According to r2SCAN+rVV10, Li5CuSbAs (Pmma) has a crystal density of 3.61 g cm⁻³, a decomposition energy (negative if stable) of 30 meV per atom and a cohesive energy of 2.89 eV per atom.

According to hybrid DFT (HSE06), brucite-type ZnO₂H₂ has a computed band-gap energy of 4.6 eV.

At the DFT (r2SCAN) level, PbAgLa (P6₃mc, No. 186) shows a formation enthalpy of -0.6 eV per atom.

At the DFT (r2SCAN) level, PbBaSi₂O₆ (Cmcm, No. 63) shows a volume of 16 A^3/atom. Experimentally, it has a volume of 15.51 Å³/atom (296 K, diffraction).

According to r2SCAN+U+rVV10, MnCl2 (Pnnm) has a site magnetic moment (max.) of 4.47 μB, a μ_0M of 0.00 T and a magnetic energy difference ΔE = E_other − E_FM (lowest-energy other order) of -33 meV per magnetic atom.

According to DFT (r2SCAN), tetragonal AuCsCl₃ perovskite (I4/mmm, No. 139) has a net spin moment of 0.0 μB/atom.

According to DFT (r2SCAN), PtHgF₆ (R-3, No. 148) has a crystal density of 7.49 g cm⁻³, a decomposition energy (negative if stable) of -85 meV per atom and a cohesive energy of 3.02 eV per atom. As measured, it has a density of 7.55 g/cm³ (LiSbF6 type, powder).

At the DFT (r2SCAN) level, Ra2FeMoO6 (R-3m) shows a crystal density of 8.10 g cm⁻³, a cohesive energy of 5.51 eV per atom and a density of states at the Fermi energy of 0.12 per eV per atom.

At the DFT (r2SCAN) level, SnPdLa (Imm2, No. 44) shows a compression modulus of 78 GPa.

According to r2SCAN+U, AgWF8 (P4/nmm) has a crystal density of 3.30 g cm⁻³ and a decomposition energy (negative if stable) of 59 meV per atom.

According to DFT (r2SCAN), Co4Be3Si (I4/mmm) has a volume of 9 A^3/atom.

According to DFT (PBE), CrLi₃Sb₂ (I-42d, No. 122) has a formation enthalpy of -0.3 eV per atom.

According to PBE+U, NiCsO₂ (C2/m, No. 12) has a high-frequency dielectric constant ε_∞ of 3.71, a lowest zone-centre optical mode frequency of 49 cm^-1 and a highest zone-centre vibrational frequency including the LO shift of 705 cm^-1.

According to r2SCAN+rVV10, BiSrCs (P6₃/mmc, No. 194) has a compression modulus of 24 GPa.

According to DFT (PBE), NaCs₄I₃ (Pm-3m, No. 221) has a computed band-gap energy of 0.8 eV.

At the r2SCAN+rVV10 level, BaTiB₂O₆ (R-3c, No. 167) shows a formation enthalpy of -3.1 eV per atom.

At the r2SCAN+U level, NiTlPO₄ (Pna2₁, No. 33) shows a crystal density of 5.85 g cm⁻³ and a decomposition energy (negative if stable) of 34 meV per atom.

According to r2SCAN+rVV10, CoCaSi₂O₆ (C2/c, No. 15) has a volume of 11 A^3/atom. Measurements on it find a volume of 11.09 Å³/atom (diffraction).

According to PBE0, Ba4Bi3F17 (R-3) has a computed band-gap energy of 7.3 eV.

At the DFT (PBEsol) level, NbTa₃K₄O₁₂ (R-3m, No. 166) (compare: mixture) shows a PBEsol equilibrium volume of 14.73 A^3/atom and an energy of formation ΔE_f (GGA-PBEsol) of -2.657 eV per atom.

According to r2SCAN+rVV10, PbCsCl₃ (C2/c, No. 15) has a formation enthalpy of -1.8 eV per atom.

According to r2SCAN+rVV10, RbScF4 (Cmcm) has a crystal density of 3.39 g cm⁻³ and a cohesive energy of 5.34 eV per atom.

At the DFT (r2SCAN) level, Cu₂Na₇Cl₁₁ (P-1, No. 2) shows a net spin moment of 0.0 μB/atom.

At the DFT (r2SCAN) level, FeMoNbB₂ (Cmmm, No. 65) shows a net spin moment of 0.0 μB/atom.

According to r2SCAN+rVV10, Zn₄RbP₃ (P4/mmm, No. 123) has a crystal density of 4.52 g cm⁻³, a decomposition energy (negative if stable) of -13 meV per atom and a cohesive energy of 2.67 eV per atom.

At the DFT (PBE) level, Al₂MgS₄ (R-3m, No. 166) shows a computed band-gap energy of 2.0 eV. Measurements on Al2MgS4 (Pnma) find an optical gap of 4.33 eV (at 13 K, by optical absorption, on a single crystal).

According to r2SCAN+rVV10, alpha-HgS has a volume of 24 A^3/atom. In the lab, HgS (P3121) shows a volume of 23.55 Å³/atom (diffraction).

According to r2SCAN+rVV10, InTl₄As₃ (P1, No. 1) (no spin) has a formation enthalpy of 0.0 eV per atom.

At the r2SCAN+rVV10 level, MoVO₅ (P4/n, No. 85) shows a net spin moment of 0.0 μB/atom.

At the DD-r2SCANH with spin-orbit coupling level, NbBiBa₂O₆ (R-3, No. 148) shows a minimum direct energy gap less the fundamental gap with the dielectric-dependent hybrid DD-r²SCANH of 0.03 eV.

According to r2SCAN+U, VSiO₇P (P1, No. 1) has a net spin moment of 0.0 μB/atom.

According to r2SCAN+rVV10, BiMg2VO6 (Cmcm) has a formation enthalpy of -2.5 eV per atom.